Simulation summary

[BEEF-vdW] NbNaK2O4 (I-4), (1 0 0) face, 14.3 Å slab: ionization energy = 5.77 eV
[r2SCAN] FeYF6 (Fm-3m), (0 0 1) face, 12.3 Å slab: ionization energy = 7.86 eV
[PBEsol] ordered ScP0.5As0.5 (P63/mmc), (11-20) face, 3.8 Å slab: ionization energy = 5.33 eV
[HISS] Na2PdSe2 (Cmc21), (100) surface, 3.7 Å film: ionization energy = 4.80 eV
[r²SCAN+rVV10] CoLiNa2H6 (P-3m1), (11-20) face, 5.0 Å slab: ionization energy = 4.43 eV
[r2SCAN] Cs2IrClBr5 (I4mm), (100) surface, 3.7 Å film: ionization energy = 5.95 eV
[HSE06] SnAt2 (P63mc), freestanding sheet, 3-layer stack: ionization energy = 5.62 eV
[r2SCAN] Sb6STe8, freestanding sheet (remark: doubtful): ionization energy = 5.35 eV
[LDA] SnSe (P21/m), sheet, 2 layers (remark: doubtful: the cells may differ in a second way, such as a distortion that only some of them made, so their differences needn't come from the stated change): ionization energy = 4.50 eV; vs experimental value: SnSe (orthorhombic (GeS-type, Pnma)): ionisation energy = 4.92 eV ((100) face, XPS secondary cut-off)
[r²SCAN+rVV10] ordered In0.8Al0.2As (I-4), (1 0 0) face, 9.5 Å slab: ionization energy = 4.84 eV
[r2SCAN] Pb2CdSeTe2 (P3m1), (11-20) surface, 4.4 Å film: ionization energy = 5.11 eV
[r2SCAN] InTlSe, (100)-cut slab, film thickness ~11 Å, plane indexed on the ordered lattice: ionization energy = 3.62 eV
[HISS+SOC] HfBaAs2 (R-3m), (11-20) face, 8.0 Å slab: ionization energy = 3.77 eV
[MS-B86bl] BaSrSi (F-43m), (110) surface, 5.5 Å film: ionization energy = 2.26 eV
[HSEsol] ordered ScAs0.5Sb0.5 (R-3m), (11-20) face, 3.9 Å slab (remark: doubtful: this k-mesh is coarse for a metal): ionization energy = 5.05 eV
[AM05] matlockite-type BaFI, (1 0 0) face, 11.5 Å slab: ionization energy = 4.90 eV